Q: What does DFT (PBEsol) give for Ga5AlP5As in P3m1?
A: The calculated lowest direct bandgap is 1.034 eV.

Task: estimate the hybrid DFT (HSE06) result for Sc4Te3S4 in C2/m (in the unit cell of Y4Te3S4) (remark: doubtful: a control may not isolate what it is meant to, or may not be quite as described).
Answer: calculated lowest direct bandgap 1.330 eV

Q: What does rVV10 give for red lead in P2_1/c (in the unit cell of Sn3O4)?
A: The calculated lowest direct bandgap is 1.937 eV.

Task: estimate the hybrid DFT (HSE06) result for lithium metagermanate in Imm2.
Answer: calculated lowest direct bandgap 4.957 eV and hole effective mass m_h* harmonically averaged over directions 2.115 m_e
Measurements on Li2GeO3 (Cmc21) find an optical gap of 6.0 eV.

Q: What does hybrid DFT (HSE06) give for CaAs in P-62m (-0.5% uniaxial strain along [0001])?
A: The calculated lowest direct bandgap is 1.566 eV.

Task: estimate the DFT (r2SCAN) result for yttrium trihydride in Pmmn.
Answer: calculated lowest direct bandgap 1.574 eV
Measurements on YH3 (hexagonal, P-3c1) find an optical gap of 2.63 eV.

Task: estimate the M06-2X result for silver(III) oxide in Fdd2 (sheared by +3.38% between the [010] and [001] axes).
Answer: calculated lowest direct bandgap 5.199 eV

Q: What does hybrid DFT (HSE06) give for SrNb2O6 in P-31m (-1.6% biaxial strain in the (0001) plane)?
A: The calculated lowest direct bandgap is 5.463 eV, the E_strain is 7.921 meV per atom and the mean in-plane stress σ_∥ (positive = tensile) is -5.363 GPa.
As measured, unstrained SrNb2O6 (P21/c) has a band gap of 4.18 eV (powder, UV-vis diffuse reflectance absorption edge).

Task: estimate the r²SCAN-L result for LiSn2Cl5 in P1 (ε_biax = +3% in the (001) plane).
Answer: calculated lowest direct bandgap 2.688 eV

Q: What does HSE12s give for Sr2CaGa2As4 in C2/m (-3.6% biaxial strain in the (001) plane)?
A: The calculated lowest direct bandgap is 0.430 eV.

Q: What does hybrid DFT (HSE06) give for In4AlP4As in R3m?
A: The calculated lowest direct bandgap is 1.301 eV.

Task: estimate the MS-B86bl result for ZrOs2Sn in Fm-3m.
Answer: calculated lowest direct bandgap 0.507 eV

Task: estimate the hybrid DFT (HSE06) result for MgSn5Se6 in C2/m (+1.8% shear strain between [100] and [010]).
Answer: calculated lowest direct bandgap 0.621 eV, E_strain 0.523 meV per atom and shearing stress 0.390 GPa

Q: What does CAM-B3LYP give for AsNi2GaO6 in R3?
A: The calculated lowest direct bandgap is 6.283 eV and the largest local spin magnetic moment μ_spin is 1.702 μB.

Q: What does hybrid DFT (HSE06) give for In2GaBNP3 in P1 (ε_biax = -1% in the (010) plane)?
A: The calculated lowest direct bandgap is 0.761 eV, the E_strain is 2.429 meV per atom and the mean in-plane stress σ_∥ (positive = tensile) is -2.134 GPa.

Task: estimate the hybrid DFT (HSE06) result for C4H7I2NTe2 in Cc.
Answer: calculated lowest direct bandgap 2.789 eV and hole effective mass m_h* harmonically averaged over directions 3.466 m_e

Task: estimate the HSE06+D3 result for La4SiGeBr4 in P2/m (sheared by +1.2% between the [100] and [010] axes).
Answer: calculated lowest direct bandgap 0.710 eV, E_strain 0.387 meV per atom and shearing stress 0.299 GPa

Task: estimate the GLLB-SC result for Mg2Al2Se5 in P-3m1.
Answer: calculated lowest direct bandgap 2.904 eV

Q: What does hybrid DFT (HSE06) give for zinc aluminate spinel in Fd-3m?
A: The calculated lowest direct bandgap is 5.937 eV and the median optical transition energy is 13.92 eV.

Task: estimate the HSE06+D3(BJ) result for C10H8I2N2Pt in C2/c (at 2 GPa).
Answer: calculated lowest direct bandgap 2.401 eV

Q: What does M06-SX give for CuGaSe2 in P42/m?
A: The calculated lowest direct bandgap is 3.909 eV and the median optical transition energy is 7.463 eV.
Measurements on CuGaSe2 (I-42d) find a band gap of 1.68 eV (bulk).

Task: estimate the TASK result for Hg3Be2S5 in R3m.
Answer: calculated lowest direct bandgap 0.923 eV

Task: estimate the hybrid DFT (HSE06) result for CsAuZnSe2 in Cmme.
Answer: calculated lowest direct bandgap 2.855 eV and hole effective mass m_h* harmonically averaged over directions 0.694 m_e

Task: estimate the rVV10 result for carbon dioxide in R-3c (pressurized to 2 GPa).
Answer: calculated lowest direct bandgap 6.566 eV